{"formula": "SSe4TeZr3", "sg": "Cm, #8", "xc": "r2SCAN+rVV10", "volume [Å3/atom]": 26.4}
{"formula": "diplatinum silicide", "sg": "P4/nmm, #129", "xc": "r2SCAN", "direction-averaged Drude plasma frequency [eV]": 2.893, "Drude ħω_p (ab-plane component) [eV]": 2.883, "free-carrier plasma energy in the c direction [eV]": 2.913, "(ρλ)_avg over directions [10⁻¹⁶ Ω m²]": 38.77, "ab-plane ρ × λ [10⁻¹⁶ Ω m²]": 36.52, "ρλ figure of merit for c-axis transport [10⁻¹⁶ Ω m²]": 44.25}
{"formula": "AlBa2O6Ru", "sg": "Fm-3m, #225", "case": "+4.5% shear strain between [110] and [001]", "xc": "v2-sregTM", "remark": "not the ground state", "theoretical band gap [eV]": 0.24}
{"formula": "AlIr2Mg", "sg": "P4/mmm, #123", "xc": "HSE06", "Debye temperature from elastic wave velocities [K]": 421.0}
{"formula": "InSTl", "sg": "Cmcm, #63", "case": "-1.6% biaxial strain in the (001) plane", "xc": "LDA", "theoretical band gap [eV]": 0.00}
{"formula": "Ca2Se3Sr", "sg": "Immm, #71", "xc": "MS0", "theoretical band gap [eV]": 2.80}
{"formula": "InS2Sc", "sg": "P6_3/mmc, #194", "xc": "rev-vdW-DF2", "theoretical minimum direct energy gap [eV]": 1.326}
{"formula": "Cs2NaInBr6", "sg": "Fm-3m", "xc": "r2SCAN", "volume [Å3/atom]": 34.9}
{"formula": "CrB-type YGe", "sg": "Cmcm", "xc": "r2SCAN", "volume [Å3/atom]": 22.7}
{"formula": "BGaP2", "sg": "P3m1, #156", "case": "+3% biaxial strain in the (0001) plane, other dimensions held", "xc": "LDA", "elastic strain energy [meV atom⁻¹]": 22.57, "mean in-plane stress σ_∥ (positive = tensile) [GPa]": 7.405}
{"formula": "AgCo2Ti2", "sg": "Immm, #71", "xc": "r2SCAN", "remark": "doubtful", "heat of formation [eV/atom]": -0.03}
{"formula": "Au2Si", "sg": "Cmc2_1, #36", "xc": "optB88-vdW", "theoretical band gap [eV]": 0.00}
{"formula": "PdNiAuIn", "sg": "Pmmm", "case": "-2% biaxial strain in the (001) plane", "xc": "AM05", "remark": "doubtful", "average Fermi velocity [10⁵ m/s]": 4.216}
{"formula": "ScTaP2", "sg": "P4/mmm", "xc": "PBEsol", "B_0 [GPa]": 151}
{"formula": "W2IrNi", "sg": "Pmm2", "case": "+3% uniaxial strain along [100], other dimensions held", "xc": "HSE06", "lowest optical phonon frequency at Γ (imaginary shown as negative) [1/cm]": 74.55}
{"formula": "Sn3Sb2", "sg": "P-3m1", "xc": "SCAN", "density of electronic states g(E) within roughly 0.2 eV on either side of the Fermi level [states/eV per atom]": 0.464}
{"formula": "B4 magnesium selenide", "xc": "PBEsol+D4", "remark": "without LO-TO splitting", "highest optical phonon frequency at Γ [1/cm]": 294}
{"formula": "silver aluminum sulfide", "sg": "C2, #5", "xc": "PBEsol", "heat of formation [eV/atom]": -0.68}
{"formula": "Cu2Ga2O5", "sg": "R3m, #160", "xc": "HSE06", "theoretical band gap [eV]": 0.00}
{"formula": "Ba2BiLaO6", "sg": "C2/m, #12", "case": "-3% uniaxial strain along [010]", "lab value": "unstrained Ba2BiLaO6 (C2/m): band gap 1.6 eV (optical absorption)", "xc": "r2SCAN+D4", "theoretical band gap [eV]": 2.75}
{"formula": "Be3S8Zn5", "sg": "P3m1, #156", "xc": "PBEsol", "effective mass of electrons [m_e]": 0.25}
{"formula": "NiPdSi2", "sg": "P4/mmm, #123", "case": "on the lattice of PdNiGa2", "xc": "r2SCAN", "density of electronic states g(E) within roughly 0.2 eV on either side of the Fermi level [states/eV per atom]": 0.363, "average Fermi velocity [10⁵ m/s]": 6.809, "direction-averaged Drude plasma frequency [eV]": 6.518, "Drude ħω_p (ab-plane component) [eV]": 6.605, "free-carrier plasma energy in the c direction [eV]": 6.340, "(ρλ)_avg over directions [10⁻¹⁶ Ω m²]": 9.650}
{"formula": "Si3Sn", "sg": "Pmmn, #59", "case": "-0.75% biaxial strain in the (010) plane", "xc": "LDA", "theoretical minimum direct energy gap [eV]": 0.304}
{"formula": "Ag2HfPt", "sg": "I4/mmm, #139", "case": "on the lattice of HfPtPd2", "xc": "LDA", "theoretical band gap [eV]": 0.00}